Simulation summary

GeHf₂N₄ (R3m)
functional: PBEsol
density: 9.520 g/cm³
mean distance to the nearest neighbour: 1.969 Å
lattice constant a: 6.330 Å
lattice constant c: 14.64 Å
mean distance from the Hf site to its first shell of neighbours: 2.147 Å

Mn6GaSn (P-6m2), spins alternating (0001) planes
functional: PBEsol
density: 8.562 g/cm³
mean distance to the nearest neighbour: 2.520 Å

CuPt-ordered Ga₂PAs
functional: PBE
density: 4.577 g/cm³
mean distance to the nearest neighbour: 2.411 Å
lattice constant a: 3.977 Å
lattice constant c: 19.49 Å
mean distance from the Ga site to its 4 nearest neighbours: 2.436 Å

tungsten hafnium telluride (WHfTe₄) (P-6m2)
functional: rev-vdW-DF2
density: 8.771 g/cm³
mean distance to the nearest neighbour: 2.814 Å
lattice constant a: 3.685 Å
lattice constant c: 14.05 Å
mean distance from the Hf site to its 6 nearest neighbours: 2.864 Å

lead tin telluride (PbSnTe₂) (R-3m)
functional: PBE
density: 7.088 g/cm³
mean distance to the nearest neighbour: 3.224 Å
lattice constant a: 4.580 Å
lattice constant c: 22.48 Å
mean distance from the Te site to its 6 nearest neighbours: 3.241 Å

K2AgFeH6 (P4/mmm)
functional: PBE
density: 3.334 g/cm³
mean distance to the nearest neighbour: 1.938 Å
lattice constant a: 3.670 Å
lattice constant c: 9.170 Å
mean distance from the Ag site to its 4 nearest neighbours: 1.835 Å

Y2GeSiO7 (Cm)
functional: PBEsol
density: 4.377 g/cm³
mean distance to the nearest neighbour: 1.783 Å
lattice constant b: 9.042 Å
lattice constant c: 4.846 Å
mean distance from the Y site to its 6 nearest neighbours: 2.260 Å

wurtzite CdO
functional: PBEsol
density: 6.573 g/cm³
mean distance to the nearest neighbour: 2.189 Å
lattice constant a: 3.635 Å
lattice constant c: 5.671 Å
mean distance from the Cd site to its 4 nearest neighbours: 2.195 Å
expt.: CdO (Fm-3m): density 8.15 g/cm³ (293 K, crystalline)

Sb₂WS₆ (Aea2)
functional: PBEsol
density: 4.973 g/cm³
mean distance to the nearest neighbour: 2.350 Å
lattice constant a: 6.841 Å
lattice constant b: 18.33 Å
lattice constant c: 6.602 Å
mean distance from the S site to its first shell of neighbours: 2.491 Å

LiAsCr₄O₈ (Imm2)
functional: PBEsol
density: 4.790 g/cm³
mean distance to the nearest neighbour: 1.973 Å
lattice constant a: 5.954 Å
lattice constant b: 5.957 Å
lattice constant c: 8.169 Å
mean distance from the As site to its 4 nearest neighbours: 2.006 Å

lutetium cobalt iron oxide (LuCoFeO₄) (R3m)
functional: PBE
density: 6.874 g/cm³
mean distance to the nearest neighbour: 2.014 Å
lattice constant a: 3.435 Å
lattice constant c: 25.08 Å
mean distance from the Fe site to its 5 nearest neighbours: 2.005 Å

Ni-Ag-Cu compound NiAgCu (P3m1)
functional: PBEsol
density: 9.888 g/cm³
mean distance to the nearest neighbour: 2.519 Å
lattice constant a: 2.654 Å
lattice constant c: 6.335 Å
mean distance from the Ni site to its 12 nearest neighbours: 2.609 Å

TiWTe8 (P422)
functional: PBEsol
density: 7.428 g/cm³
mean distance to the nearest neighbour: 2.816 Å
lattice constant a: 6.447 Å
lattice constant c: 6.738 Å
mean distance from the Ti site to its 8 nearest neighbours: 2.853 Å

rock-salt YbSe
functional: PBE
remark: doubtful
density: 8.131 g/cm³
mean distance to the nearest neighbour: 2.952 Å
lattice constant a: 5.905 Å
mean distance from the Se site to its 6 nearest neighbours: 2.952 Å
expt.: a = 5.932 Å (diffraction)

cesium lithium niobium oxide (CsLiNb₂O₆) (R3m)
functional: PBE
density: 4.913 g/cm³
mean distance to the nearest neighbour: 1.986 Å
lattice constant a: 5.790 Å
lattice constant c: 14.73 Å
mean distance from the Cs site to its 12 nearest neighbours: 2.941 Å

Mn-Fe-Pt-Pd compound MnFe₂PtPd₈ (Pmm2)
functional: PBEsol
density: 11.87 g/cm³
mean distance to the nearest neighbour: 2.693 Å
lattice constant a: 3.838 Å
lattice constant b: 3.841 Å
lattice constant c: 11.51 Å
mean distance from the Pd site to its 12 nearest neighbours: 2.714 Å

tin silicide (Sn₃Si) (R3m)
functional: PBE
density: 4.939 g/cm³
mean distance to the nearest neighbour: 2.695 Å
lattice constant a: 4.495 Å
lattice constant c: 22.15 Å
mean distance from the Sn site to its 4 nearest neighbours: 2.783 Å

gold sodium telluride (AuNaTe₄) (P2/c)
functional: r²SCAN
density: 6.039 g/cm³
mean distance to the nearest neighbour: 2.757 Å
lattice constant a: 9.393 Å
lattice constant b: 4.777 Å
lattice constant c: 10.26 Å
β of the conventional cell: 119.3 °

HfWS₃Se (P3m1)
functional: PBE+D3(BJ)
density: 7.480 g/cm³
mean distance to the nearest neighbour: 2.499 Å
lattice constant a: 3.360 Å
lattice constant c: 12.21 Å
mean distance from the Hf site to its 6 nearest neighbours: 2.518 Å

InGaSeTe (Pbcm)
functional: PBEsol
density: 6.164 g/cm³
mean distance to the nearest neighbour: 2.707 Å
lattice constant a: 8.043 Å
lattice constant b: 8.065 Å
lattice constant c: 6.496 Å

K₆Cl₅Br (Cmmm)
functional: PBEsol
density: 2.563 g/cm³
mean distance to the nearest neighbour: 3.232 Å
lattice constant a: 7.517 Å
lattice constant b: 22.55 Å
lattice constant c: 3.759 Å
mean distance from the K site to its first shell of neighbours: 3.425 Å

molybdenum ruthenium palladium silicide (Mo₃RuPd₂Si₃) (P3m1)
functional: PBE
density: 7.547 g/cm³
mean distance to the nearest neighbour: 2.510 Å
lattice constant a: 4.011 Å
lattice constant c: 10.84 Å
mean distance from the Pd site to its 8 nearest neighbours: 2.594 Å

Fe-Co-Pd compound Fe₂Co₃Pd₃ (R-3m)
functional: PBEsol
density: 10.10 g/cm³
mean distance to the nearest neighbour: 2.423 Å
lattice constant a: 4.146 Å
lattice constant c: 20.13 Å
mean distance from the Pd site to its 14 nearest neighbours: 2.698 Å

wurtzite AlN
functional: PBE
density: 3.204 g/cm³
mean distance to the nearest neighbour: 1.901 Å
lattice constant a: 3.128 Å
lattice constant c: 5.014 Å
mean distance from the Al site to its 4 nearest neighbours: 1.904 Å
expt.: density 3.3 g/cm³ (wurtzite, 298 K), a = 3.11 Å (hP4)

YAlO3 (R3m)
functional: PBE+D3(BJ)
density: 4.325 g/cm³
mean distance to the nearest neighbour: 2.066 Å
lattice constant a: 3.379 Å
lattice constant c: 19.09 Å
mean distance from the Y site to its 4 nearest neighbours: 2.068 Å
expt.: YAlO3 (orthorhombic, Pnma): density 5.35 g/cm³ (single crystal, undoped)

titanium tungsten carbide (Ti₂WC₃) (I4/mmm)
functional: PBE
density: 8.541 g/cm³
mean distance to the nearest neighbour: 2.151 Å
lattice constant a: 3.075 Å
lattice constant c: 12.97 Å
mean distance from the Ti site to its 6 nearest neighbours: 2.172 Å

MoSeTe (P3m1), under 2 GPa
functional: PBE+D3(BJ)
density: 7.966 g/cm³
mean distance to the nearest neighbour: 2.597 Å
mean distance from the Mo site to its 6 nearest neighbours: 2.632 Å

Ba₈P₄OH₂ (I4/mmm)
functional: PBEsol
density: 4.811 g/cm³
mean distance to the nearest neighbour: 2.758 Å
lattice constant c: 34.72 Å

Si₇C (P-43m), (001) in-plane biaxial strain of -1.5%
functional: r²SCAN
density: 2.556 g/cm³
mean distance to the nearest neighbour: 2.116 Å
shortest distance from C to its first shell of neighbours: 2.000 Å
longest distance from C to its first shell of neighbours: 2.000 Å
strain normal to the (001) plane: 1.024 %

scandium indium nitride (ScInN₂) (Pna2₁)
functional: PBE
density: 5.108 g/cm³
mean distance to the nearest neighbour: 2.127 Å
lattice constant a: 6.167 Å
lattice constant b: 7.105 Å
lattice constant c: 5.573 Å
mean distance from the In site to its 4 nearest neighbours: 2.192 Å

platinum cobalt vanadium silicide (PtCo₃V₂Si₂) (Pm)
functional: r²SCAN
density: 9.031 g/cm³
mean distance to the nearest neighbour: 2.340 Å
lattice constant a: 4.934 Å
lattice constant b: 3.860 Å
lattice constant c: 5.121 Å
β of the conventional cell: 92.43 °

WC2 (P6222)
functional: r²SCAN
density: 12.91 g/cm³
mean distance to the nearest neighbour: 2.156 Å
lattice constant a: 4.118 Å
lattice constant c: 5.459 Å
mean distance from the C site to its 10 nearest neighbours: 2.293 Å